{"formula": "Na5Ca3Pd", "sg": "P-62m", "xc": "r²SCAN", "V/N [Å³/atom]": 35.3}
{"formula": "Ac3ThBi4", "sg": "Pm-3m", "xc": "r²SCAN with the coupling to phonons", "γ (r2SCAN) [mJ/(mol K²)]": 6.99}
{"formula": "Pd8Ge", "sg": "I4/mmm", "xc": "r²SCAN", "V/N [Å³/atom]": 14.8}
{"formula": "Cd3InAsSe2S", "sg": "Pmm2", "xc": "r²SCAN", "volumetric mass density [g/cm³]": 5.33, "decomposition energy ΔEd (compound minus competing phases) [meV per atom]": 24, "crystal binding energy relative to isolated atoms [eV per atom]": 2.72}
{"formula": "Au5Sn", "sg": "R32", "xc": "r²SCAN", "α²F-weighted log-average phonon energy from r2SCAN [meV]": 5.9, "London magnetic penetration depth of the defect-free crystal from r2SCAN [nm]": 37, "coherence length ξ of the defect-free superconductor calculated with the r2SCAN functional [nm]": 1093, "λep⟨(ħω)²⟩ [meV²]": 35}
{"formula": "NiAs-type VP", "xc": "HSE06", "calculated band-gap energy [eV]": 0.00}
{"formula": "WRh2", "sg": "Pnma", "xc": "r²SCAN", "G [GPa]": 150, "elastic modulus [GPa]": 387}
{"formula": "Ag2BaSnTe4", "sg": "Ama2", "case": "temperature: 300", "xc": "Boltzmann equation in PET-MAD, on a structure that the potential relaxed and DFT didn't", "direction-averaged lattice thermal conductivity at 300 K from the phonon BTE with a machine-learning interatomic potential [W/(m K)]": 0.55, "lattice thermal conductivity along the most conductive direction at 300 K from the Boltzmann transport equation with a machine-learned potential [W/(m K)]": 0.62, "κL along the lowest-κ direction at 300 K (MLIP, BTE) [W/(m K)]": 0.43, "ratio of maximum to minimum directional lattice thermal conductivity at 300 K from the Boltzmann transport equation with a machine learning interatomic potential": 1.43, "average lattice thermal conductivity without isotope scattering at 300 K from the Boltzmann transport equation with a machine-learned interatomic potential [W/(m K)]": 0.55, "mean frequency-normalised phonon linewidth at 300 K from MLIP-based Boltzmann transport [%]": 6.34}
{"formula": "CsInAs4", "sg": "C2", "xc": "HSE06", "calculated direct band gap [eV]": 1.71}
{"formula": "Dy6UO12", "sg": "P21/c", "xc": "r²SCAN", "remark": "4f moments left out", "net magnetization [μB/atom]": 0.00}
{"formula": "TiRuTe", "sg": "F-43m", "case": "temperature: 300, bands: hse06, carriers: holes, doping: 19", "xc": "strained cells' levels (r²SCAN, without spin-orbit coupling)", "valence-band deformation potential [eV]": 1.3}
{"formula": "ScHfN2", "sg": "P4/mmm", "xc": "phonons alone in PBEsol, at 300 K, with spin-orbit coupling", "phonon contribution to the electrical resistivity at 300 K, including spin-orbit effects [μΩ-cm]": 9.33, "electron mean free path λ at 300 K (with SOC) [nm]": 11.7}
{"formula": "C2H4B7N7", "sg": "Pm", "case": "(001) surface", "xc": "r²SCAN+rVV10", "surface formation energy [J m-2]": 0.13}
{"formula": "VO", "sg": "Pmmn", "case": "temperature: 300", "xc": "Boltzmann equation in the hybrid HSE06", "remark": "without scattering by spins", "directionally averaged HSE06 κL at 300 K [W/(m K)]": 54.8, "κL along the lowest-κ direction at 300 K (HSE06, BTE) [W/(m K)]": 46.31, "κph anisotropy ratio (max/min, 300 K, HSE06-BTE)": 1.40}
{"formula": "WRe", "sg": "P42/mmc", "xc": "r²SCAN", "compression modulus [GPa]": 349}
{"formula": "TlYTe4", "sg": "P4/nmm", "xc": "r²SCAN+rVV10", "V/N [Å³/atom]": 30.9}
{"formula": "Ba2ZrPoO6", "sg": "Fm-3m", "xc": "HSE06", "calculated direct band gap [eV]": 3.99, "calculated energy gap including spin-orbit interaction [eV]": 2.88}
{"formula": "MgWO4", "sg": "F-43m", "xc": "r²SCAN+U", "V/N [Å³/atom]": 26.1, "measured": "MgWO4 (P2/c): volume = 10.98 Å³/atom (diffraction)"}
{"formula": "Cu9Cd3SnAs3S13", "sg": "R3", "xc": "r²SCAN", "enthalpy of formation [eV per atom]": -0.38}
{"formula": "LiCuS", "sg": "R-3m", "xc": "HSE06", "calculated direct band gap [eV]": 2.46}
{"formula": "karrooite (MgTi2O5)", "sg": "Cmcm", "case": "(011) surface plane", "xc": "r²SCAN+rVV10", "surface formation energy [J m-2]": 1.22}
{"formula": "Mg4Se3S", "sg": "R-3m", "case": "(01-18) surface plane", "xc": "r²SCAN+rVV10", "VBM depth below vacuum [eV]": 5.48}
{"formula": "CaGa2Si2As2", "sg": "R-3m", "xc": "r²SCAN+rVV10", "effective hole mass mh* along the direction of largest mass [m₀]": 0.39, "splitting between the top two valence bands at the VBM [eV]": 1.13, "closest approach in energy of the top valence band to the next lower band around the VBM [eV]": 1.03, "energy separation between the VBM and the opposite-spin valence band edge [eV]": 0.00}
{"formula": "As2Cl5", "sg": "P-1", "xc": "rev-vdW-DF2", "enthalpy of formation [eV per atom]": -0.75}
{"formula": "TbPdAs2", "sg": "P4/nmm", "xc": "r²SCAN", "remark": "4f moments left out", "net magnetization [μB/atom]": 0.00}
{"formula": "Al2Si2O7", "sg": "P21/c", "xc": "HSE06", "calculated band-gap energy [eV]": 7.08}
{"formula": "Ag2Ti2VO6(PO4)", "sg": "C2", "xc": "r²SCAN+rVV10", "enthalpy of formation [eV per atom]": -2.40}
{"formula": "Ca3Al2C2O2", "sg": "R-3m", "xc": "HSE06", "V/N [Å³/atom]": 13.3}
{"formula": "(NO)(AsF6)", "sg": "I213", "case": "element: O", "xc": "BSE on r²SCAN", "energy of the first O K-edge peak below the conduction band minimum (BSE) [eV]": 8.4, "linear dichroism in O K-edge XAS [Mb]": 0.00}
{"formula": "BiTh3Te2", "sg": "P4/mmm", "xc": "r²SCAN+rVV10", "volumetric mass density [g/cm³]": 11.04, "decomposition energy ΔEd (compound minus competing phases) [meV per atom]": 14, "crystal binding energy relative to isolated atoms [eV per atom]": 5.47, "electronic density of states at the Fermi level N(EF) [per eV per atom]": 0.51}
{"formula": "Ge2Ta2O9", "sg": "R-3c", "xc": "r²SCAN", "net magnetization [μB/atom]": 0.00}
{"formula": "Mg3TaO2N2", "sg": "P4/mmm", "xc": "r²SCAN", "V/N [Å³/atom]": 9.9}